SevenNet-l3i5 (machine-learned potential) gives ScGa2AlN4 (Pmm2) a mean atomic volume of 12 Å^3/atom.
r²SCAN gives SrGa2Bi (#123) (remark: doubtful) a mean Fermi speed of 6.341 10⁵ m/s.
HSEsol gives LaPdZn2Si (#44) a theoretical electronic band gap of 0.0 eV.
SevenNet-0 (machine-learned potential) predicts that TiRu2 (#227) has a longitudinal acoustic velocity (polycrystalline average) of 4.882 km/s, a polycrystalline shear wave velocity of 1.475 km/s and an elastic Debye temperature θD of 201.6 K.
rev-vdW-DF2 predicts that SrTiBr6 (R-3m) has an effective mass of electrons of 1.88 m₀.
r2SCAN+SOC predicts that PtAu5 (#65) ((100) biaxial strain, ε∥ = -3.6%, ε⊥ = 0) has a N(E) within ~0.2 eV of EF of 0.283 states/eV per atom, a strain energy of 58.96 meV per atom and a mean biaxial stress (tension positive) of -17.34 GPa.
r2SCAN+D4 predicts that ordered Hg0.125Zn0.875Te (#156) has a theoretical Eg (direct) of 0.973 eV.
LDA predicts that LaBi2O4Br (#123) has a mean atomic volume of 18 Å^3/atom.
r²SCAN predicts that Si3Ge2Sn (I-4m2) (-2.4% uniaxial strain along [001]) has a mean atomic volume of 23 Å^3/atom.
DD-RSH-CAM gives scheelite-type CaWO4 (under uniaxial strain of -3% in the [001] direction) a theoretical electronic band gap of 7.4 eV.
SevenNet-l3i5 (machine-learned potential) predicts that MnNbVO6 (#1) (remark: without LO-TO splitting) has an ω_max(Γ) of 906 cm-1.
LDA predicts that Ge3S4Te2 (#164) (keeping the Hf3S4Te2 lattice) has a N(E) within ~0.2 eV of EF of 0.504 states/eV per atom.
LAK predicts that Ba2ScFeO6 (#225) (remark: not the ground state) has a magnetic moment of 0.3 μB per atom.
HSE06 predicts that V3Pd2 (#139) has a mean atomic volume of 14 Å^3/atom.
rVV10 gives 2H-WSe2 (strained +4.5% in shear between [11-20] and [0001]) a softest optical mode frequency at q = 0 (negative if unstable) of 17.29 cm-1.
MACE-MPA-0 (machine-learned potential) predicts that NbMo (#74) has a Voigt–Reuss–Hill shear modulus of 76.44 GPa, a modulus of elasticity (Hill average) of 208.0 GPa, a ν (Hill average) of 0.360, a longitudinal acoustic velocity (polycrystalline average) of 6.118 km/s, a polycrystalline shear wave velocity of 2.859 km/s and an elastic Debye temperature θD of 374.4 K. Measurements on Nb0.5Mo0.5 (alloy, bcc, Im-3m) find a Debye temperature of 380 K (calorimetric).
LDA predicts that post-perovskite MgGeO3 (Cmcm) has a mean atomic volume of 9 Å^3/atom. Measurements on MgGeO3 (C2/c) find a volume of 10.88 Å³/atom (293 K, diffraction).
GGA-PBEsol predicts that SrCaPdGa (Amm2) has a ν (Hill average) of 0.293, a longitudinal acoustic velocity (polycrystalline average) of 3.482 km/s, a polycrystalline shear wave velocity of 1.884 km/s and an elastic Debye temperature θD of 209.6 K.
LDA predicts that pyrite PtP2 has a mean atomic volume of 15 Å^3/atom. Measurements on it find a volume of 15.40 Å³/atom (diffraction).
GGA-PBEsol gives L21 Cu2ZnAl (Fm-3m) an electron-phonon resistivity at 300 K of 5 μΩ cm.
PET-OMat-S (machine-learned potential) gives Ti2NiSi2 (#127) a heat of formation of -0.8 eV per atom.
HSE06 predicts that AgCuZnSiSe4 (#82) has a theoretical Eg (direct) of 1.922 eV and a mh* (harmonic average over directions) of 0.389 m₀.
GFN1-xTB (tight binding) predicts that Ga4AlAs5 (Imm2) has a Voigt–Reuss–Hill shear modulus of 28.83 GPa, a modulus of elasticity (Hill average) of 73.71 GPa, a ν (Hill average) of 0.278, a hardness (Vickers, empirical estimate) of 4.354 GPa, a longitudinal acoustic velocity (polycrystalline average) of 4.423 km/s and a polycrystalline shear wave velocity of 2.452 km/s.
LAK predicts that La2PtCuGe2 (#187) has a N(E) within ~0.2 eV of EF of 0.534 states/eV per atom.
LDA gives Li2CdI4 (#111) ((001) biaxial strain, ε∥ = +2.4%, ε⊥ = 0) (remark: without LO-TO splitting) an ω_max(Γ) of 314 cm-1.
r2SCAN+D4 predicts that In5Al2P4As3 (#160) ((0001) biaxial strain, ε∥ = +2.4%, ε⊥ = 0) has a strain energy of 14.49 meV per atom and a mean biaxial stress (tension positive) of 3.664 GPa.
HSE06 gives Bi4Al3GaO12 (#2) a theoretical electronic band gap of 3.7 eV.
GW (G0W0@r2SCAN) gives CuAlSTe (Cc) (+2% biaxial strain in the (001) plane) a theoretical Eg (direct) of 2.117 eV.
r²SCAN predicts that Cd2PtO4 (Pbam) has an effective mass of electrons of 0.27 m₀.
r²SCAN gives ZnCdSn2O6 (#146) an a-axis length of 5.400 Å, a c-axis length of 14.09 Å, a ρ_calc of 7.159 g/cm^3 and a ⟨dNN⟩ of 2.057 Å.
rVV10 predicts that TiPtSe4 (#164) has a compression modulus of 45 GPa.
r²SCAN gives Pd3In (#221) ((111) in-plane biaxial strain of +0.75%) (remark: without LO-TO splitting) an ω_max(Γ) of 193 cm-1.